DFT results

formula  symmetry  case  functional  calculated band gap [eV]  measured
ordered Zn3Mo0.5W0.5N4  Pm  -  GLLB-SC  3.5  -
PdNiSi2  P21/m  (001) surface, 17.8 Å film  GGA-PBEsol  0.0  -
ordered PbSe0.5Te0.5 (11-20) surface  R-3m  8.9 Å film  HSE06  1.4  bulk PbSe0.5Te0.5 (alloy, Fm-3m): band gap = 0.3 eV (300 K, optical gap)
In2CS  R3m  (11-20) surface, 11.5 Å film  PBE0  1.5  -
rubidium oxide (10-11) surface  R-3m  10.9 Å film  HSE06@PBE  1.6  -
rock-salt barium oxide (110) surface  -  6.0 Å film  HSE06@PBE  2.2  bulk BaO (Fm-3m): band gap = 4.2 eV (single crystal)
WMo2S6  Cm  sheet, 1 layer  HSE06@PBE  2.4  -
HfTiSe4  I41/amd  -  GLLB-SC  1.6  -
wurtzite AlN  P63mc  -  HSEsol  5.3  band gap = 6.2 eV (2H, 300 K)
MgCd4ZnSe5S  Pm  -  HSE06@PBE  1.9  -
Cu3Au-type ScPt3 (111) surface  -  6.9 Å film  AM05  0.0  -
Ga2AlPAs2  P3m1  (11-20) surface, 6.0 Å film  r²SCAN  0.7  -